DFT results

formula, symmetry, theory, atomic volume [Å3/atom], measured
NaPb₂BiBr₈, No. 10, r2SCAN+rVV10, 34.4, -
TlInF₃, No. 139, DFT (r2SCAN), 18.6, -
V₂CoPt₈, No. 12, DFT (r2SCAN), 14.6, -
Sr₆TeS₄, No. 63, r2SCAN+rVV10, 30.2, -
Ce₂OsPt₃Si₄, No. 115, DFT (r2SCAN), 17.5, -
Ba₂RhN, No. 123, r2SCAN+rVV10, 30.3, -
AgPb2TeO6, R3, DFT (r2SCAN), 14.8, -
PbGeI₄, No. 12, r2SCAN+rVV10, 39.1, -
RbCaBiCl₆, No. 163, r2SCAN+rVV10, 33.1, -
BaTiS3, Cmc21, DFT (r2SCAN), 23.4, BaTiS3 (P63/mmc): volume 22.92 Å³/atom (diffraction)
CaAgCrCl6, P-31c, r2SCAN+U, 24.1, -
Ta3Cr, Immm, DFT (r2SCAN), 16.4, -
Rb₂CaInBr₅, No. 36, r2SCAN+rVV10, 36.7, -
K₂CeReO₆, No. 99, r2SCAN+U, 15.1, -
La₃Ga₂CrO₉, No. 164, r2SCAN+U, 11.7, -
La₃Pd₂In₃, No. 12, DFT (r2SCAN), 26.7, -